{"formula": "BiSeI", "sg": "Pnma", "case": "cell and ions relaxed in r2SCAN+rVV10", "xc": "LC-ωPBE", "calculated E_gap [eV]": 6.4, "lab value": "band gap 1.29 eV (powder, diffuse reflectance)"}
{"formula": "BaMgF4", "sg": "Cmc2_1", "xc": "revTPSS", "E_form [eV/atom]": -3.7}
{"formula": "CsCl-type CoAl", "xc": "PBEsol", "V/N [Å3/atom]": 11}
{"formula": "AlCl3", "sg": "C2/m", "xc": "r²SCAN+D4", "calculated E_gap [eV]": 5.9}